DFT results

CdZnS2 (Pmc21) by HSE06 => a-axis lattice constant 3.977 angstrom, lattice parameter b 6.956 angstrom, lattice constant c 6.533 angstrom, density ρ 4.446 g cm⁻³, ⟨d_NN⟩ 2.400 angstrom, smallest interatomic separation 2.347 angstrom
pyrochlore calcium pyroniobate, Pt_Nb, 1 out of 8 by r2SCAN => a-axis lattice constant 10.41 angstrom, mean dopant–neighbour distance over the 6 closest atoms 1.982 angstrom, change in cell volume per atom -0.731 %
Cu₂AgPS₄ (Pmn2₁), Au_P, 1 out of 4 by r2SCAN => a-axis lattice constant 7.587 angstrom, lattice parameter b 6.291 angstrom, lattice constant c 6.309 angstrom, mean dopant–neighbour distance over the 4 closest atoms 2.373 angstrom, change in cell volume per atom 1.944 %
Al₄PdPt₃Sr₂ (P4̄m2) by r2SCAN => a-axis lattice constant 4.423 angstrom, lattice constant c 10.10 angstrom
CoRu₃WSi₅ (P4mm) by r2SCAN => a-axis lattice constant 2.911 angstrom, lattice constant c 14.52 angstrom
FrAt (francium astatide) (Pm3̄m), I_At, 1 out of 16 by HSE06 => a-axis lattice constant 4.796 angstrom, mean dopant–neighbour distance over the 8 closest atoms 4.128 angstrom, change in cell volume per atom -0.516 %
PtCo₂Fe (P4/mmm), Zn_Fe, x_Zn = 25% by PBEsol => a-axis lattice constant 3.627 angstrom, lattice constant c 3.656 angstrom, mean dopant–neighbour distance over the 12 closest atoms 2.601 angstrom, change in cell volume per atom 0.605 %
chalcopyrite magnesium silicon arsenide, Ge_Si, 1 out of 16 by r2SCAN => a-axis lattice constant 5.919 angstrom, lattice constant c 10.72 angstrom, mean dopant–neighbour distance over the 4 closest atoms 2.431 angstrom, change in cell volume per atom 0.333 %
ordered ZnS₀.₄Se₀.₆ (Cm), Cu_Zn (site 3 of 3), 1 out of 15 by r2SCAN => a-axis lattice constant 6.783 angstrom, lattice parameter b 19.61 angstrom, lattice constant c 3.907 angstrom, mean dopant–neighbour distance over the 4 closest atoms 2.368 angstrom, change in cell volume per atom -0.765 %
Sn₆V₆Y (P6/mmm) by r2SCAN => a-axis lattice constant 5.477 angstrom, lattice constant c 9.218 angstrom [measured: a = 5.527, c = 9.191 Å (single crystal, single-crystal X-ray diffraction)]
ordered ZrBr₁.₅Cl₁.₅ (P6̄2m), Se_Br, 1 out of 9 by r2SCAN+D3(BJ) => a-axis lattice constant 6.618 angstrom, lattice constant c 6.145 angstrom, mean dopant–neighbour distance over the 2 closest atoms 2.558 angstrom, change in cell volume per atom -0.208 %
BaCaAu2As2 (P-3m1) by PBEsol => a-axis lattice constant 4.457 angstrom, lattice constant c 8.347 angstrom, density ρ 8.338 g cm⁻³, ⟨d_NN⟩ 2.809 angstrom, smallest interatomic separation 2.578 angstrom
MoNiAl10 (R-3), Co substituting for Ni, 1 in 4 by r2SCAN => a-axis lattice constant 4.886 angstrom, lattice constant c 25.94 angstrom, mean dopant–neighbour distance over the 12 closest atoms 2.725 angstrom, change in cell volume per atom -0.351 %
AuLaOS (Cmme), Cl_O, 1 out of 8 by r2SCAN => a-axis lattice constant 5.894 angstrom, lattice parameter b 5.953 angstrom, lattice constant c 9.105 angstrom, mean dopant–neighbour distance over the 4 closest atoms 2.699 angstrom, change in cell volume per atom 2.195 %
Ag₈Ba₃ (Immm) by r2SCAN => a-axis lattice constant 4.521 angstrom, lattice parameter b 4.761 angstrom, lattice constant c 28.37 angstrom
FeTaGe (P6̄2m), Al_Ge (next to 6 Fe and 3 Ta), x_Al = 11.1% by r2SCAN (remark: doubtful: the cells may be in different spin or electronic states, so their differences needn't come from the stated change) => a-axis lattice constant 6.582 angstrom, lattice constant c 3.417 angstrom, mean dopant–neighbour distance over the 9 closest atoms 2.503 angstrom, change in cell volume per atom 2.826 %